Simulation summary

Experimentally, BaF2 (Fm-3m) has a band gap of 10.6 eV (probably a direct gap, at 298 K, by two-photon absorption). Within DFT-HSE06, orthorhombic BaF2 (Pnma, No. 62) is found to have a calculated band gap Eg of 9.14 eV. Within DFT-HSE06, CdBeTe2 (Pna21, No. 33) is found to have a calculated band gap Eg of 2.70 eV. TiBe8Sn7As12P4 (P1) was studied in r²SCANh, where its calculated band gap Eg equals 1.32 eV. CrP3O9 (P21/c, No. 14) was studied in r²SCAN+U, where its calculated band gap Eg equals 3.73 eV. Within DFT-HSE06, CrPSe3 (C2/m, No. 12) is found to have a calculated band gap Eg of 0.48 eV. Experimentally, BaAu2S2 (I41/amd) has a band gap of 2.49 eV. BaAu2S2 (I41/amd) was studied in DFT-HSE06, where its calculated band gap Eg equals 2.46 eV. ZrTaO4 (P21/c) was studied in DFT-HSE06, where its calculated band gap Eg equals 1.38 eV. Ca8Zn7SnO16 (Cm, No. 8) was studied in r²SCANh, where its calculated band gap Eg equals 2.13 eV. Within DFT-HSE06, Cd2MnTe3 (P3m1, No. 156) is found to have a calculated band gap Eg of 2.01 eV. Within DFT-r2SCAN, Zr2Be2In (P4/mbm) is found to have a calculated band gap Eg of 0.00 eV. BaTe3 (P-421m) was studied in r²SCAN+rVV10, where its calculated band gap Eg equals 1.10 eV. K2MgZnF6 (P4/mmm, No. 123) was studied in DFT-HSE06, where its calculated band gap Eg equals 7.72 eV. Within G0W0 with spin-orbit coupling, AgSbBr4 (C2/c, No. 15) is found to have a calculated band gap Eg of 3.11 eV. Within DFT-r2SCAN, LaNi4As2 (P42/mnm, No. 136) is found to have a calculated band gap Eg of 0.00 eV. monoclinic Gd2Mo3O12 was studied in DFT-HSE06, where its calculated band gap Eg equals 4.70 eV. BaYIn2 (P4/mmm, No. 123) was studied in r²SCAN+rVV10, where its calculated band gap Eg equals 0.00 eV. Within DFT-HSE06, Ag2ZnGeTe3Se (Cm) is found to have a calculated band gap Eg of 0.40 eV. Zr3SnO8 (P-43m) was studied in DFT-HSE06, where its calculated band gap Eg equals 5.77 eV. Mg16Ti7GeO32 (C2, No. 5) was studied in r²SCANh, where its calculated band gap Eg equals 4.99 eV. Within DFT-HSE06, W7TeO24 (P1, No. 1) is found to have a calculated band gap Eg of 3.21 eV. La12Y11AlO24(O2)12 (Cm) was studied in DFT-HSE06, where its calculated band gap Eg equals 5.13 eV. Within DFT-HSE06, ZnBe26Se27 (F-43m) is found to have a calculated band gap Eg of 3.49 eV. NaSb5O8 (P-1, No. 2) was studied in DFT-HSE06, where its calculated band gap Eg equals 3.69 eV. HfZr7Mo16O64 (C2/m, No. 12) was studied in DFT-HSE06, where its calculated band gap Eg equals 4.53 eV. Within DFT-HSE06, InSiTe3 (P63/mcm, No. 193) is found to have a calculated band gap Eg of 1.23 eV. Within DFT-HSE06, FeAl2O4 (I41/amd, No. 141) is found to have a calculated band gap Eg of 3.42 eV. Within DD-RSH-CAM with spin-orbit coupling, HgBeSe2 (P-4m2, No. 115) is found to have a calculated band gap Eg of 1.64 eV. Within B3LYP, Pb7BiZr8O24 (P1) is found to have a calculated band gap Eg of 1.42 eV. Within DFT-r2SCAN, La4Al2O (I4/mmm, No. 139) is found to have a calculated band gap Eg of 0.00 eV. ZnPdPt2O6 (Cmmm, No. 65) was studied in DFT-r2SCAN, where its calculated band gap Eg equals 1.00 eV. Within evGW0, GeSb4S7 (P-3m1, No. 164) is found to have a calculated band gap Eg of 0.68 eV. Within r²SCAN+rVV10, Cs2HoF5 (Pnma, No. 62) (remark: 4f levels left out) is found to have a calculated band gap Eg of 7.38 eV.